Computed values

derived from perturbation theory for the dielectric response (r2SCAN) gives molybdenite (molybdenum disulfide) (P63/mmc) a highest principal index of refraction of 3.83 and an average Born effective charge of Mo of -0.75 e. phonons alone in PBEsol, at 300 K predicts that NaPdH3 (Pm-3m) has an electronic mean free path ℓ at T = 300 K of 59.2 nm. r²SCAN gives NaAcO (P4/nmm) a magnetization M of 0.00 μB per atom. HSE06 predicts that chalcopyrite copper indium telluride has a calculated energy band gap of 0.88 eV. Experiment gives it a band gap of 1.06 eV. r²SCAN predicts that Cs3Sc3Zr2S10 (Cm) has a high-frequency dielectric constant of 5.24. an independent-particle absorption spectrum (r2SCAN+rVV10, shifted to HSE06's gap) gives K2P2S6 (Immm) a Δn at 589 nm of 0.259, an optical constant n at 589 nm of 2.21 and a calculated blueshift of the optical absorption onset from the electronic band gap of 0.28 eV. HSE06 gives chalcopyrite-type NaPN2 a calculated energy band gap of 6.16 eV. r2SCAN+rVV10, averaged at 300 K predicts that RaCd2As2 (I4/mmm) has a mean hole effective mass m_h* of 0.20 m_0. r²SCAN gives PbSbO2Cl (Cmcm) a static dielectric constant ε_0 of 27.1. PBEsol gives NaOH (sodium hydroxide) (Cmc21) a V/N of 9.5 Å^3/atom. Experimentally, NaOH (P21/m) has a volume of 10.98 Å³/atom (diffraction). PBEsol predicts that L21-Ni2TiAl has an e-ph-limited resistivity at 300 K, minimised over current direction of 42.09 μΩ cm, a ρ_max/ρ_min over crystal directions of 1.00, a resistivity due to phonon scattering at 77 K, calculated with Ziman's formula of 7.66 μΩ cm, a temperature coefficient of resistivity (TCR) due to electron-phonon scattering at 300 K of 0.35 % per K, a Drude scattering time τ at 300 K of 6.4 fs and a DFT-PBEsol intraband plasma frequency of 4.25 eV. r2SCAN with spin-orbit coupling predicts that Bi2O2Te (bismuth oxytelluride) (I4/mmm) has an E_g (r2SCAN+SOC) of 0.00 eV and a non-trivial energy gap calculated with r2SCAN of 0.00 eV. r2SCANh gives NaMnSb (P4/nmm) an energy gap at the r²SCANh level of 1.42 eV and a ΔE_g (smallest vertical gap minus band gap, r²SCANh) of 0.43 eV. r2SCAN+D4 gives Ge2Te3Br4 (P-3m1) a V/N of 31.8 Å^3/atom. r²SCAN predicts that SbSiTe3 (R-3) has an effective mass of electrons of 0.16 m_0. phonons alone in PBEsol, at 300 K predicts that La4Ac (R-3m) has an electronic mean free path ℓ at T = 300 K of 1.0 nm.